Calculated properties

Compound, Space group, System, Method, Semilocal EA [eV], Semilocal ionisation potential IP = E_vac − EV [eV], measured
KAuF6, R-3m, (11-20) surface, r²SCAN+rVV10, 6.83, 9.50, -
P-copper tungsten sulfide (001), -, -, r²SCAN+rVV10, 4.41, 5.81, -
kawazulite (Bi₂Te₂Se), -, (0001) slab, r²SCAN+rVV10, 4.68, 5.27, -
magnesium indium selenide (0001), "R3̄m, rhombohedral", -, r²SCAN+rVV10, 4.68, 5.64, -
B2 strontium telluride (111), -, -, r²SCAN+rVV10, 2.68, 3.52, SrTe (Fm-3m): electron affinity 2.4 eV (temperature dependence of conductivity and thermionic emission)
seligmannite (PbCuAsS₃), -, (110) slab, r²SCAN+rVV10, 4.09, 5.12, -
scandium oxyiodide (100), "C2/m, monoclinic", -, r²SCAN+rVV10, 3.64, 5.94, -
F5 Sr1 Tl1 (110), "C2/c, monoclinic", -, r²SCAN+rVV10, 4.74, 8.33, -
As1 O3 Tl1 (0001), "R3̄, rhombohedral", -, r²SCAN+rVV10, 2.37, 5.15, -
Bi1 Br1 Cd1 Se2 (101), "Pnma, orthorhombic", -, r²SCAN+rVV10, 4.18, 6.10, -
Br1 S1 Sc1 (001), "Pmmn, orthorhombic", -, r²SCAN+rVV10, 4.60, 7.01, -
Cs1 Mo2 Na3 O20 U4 (001), "P1̄, triclinic", -, r²SCAN+rVV10, 4.55, 6.71, -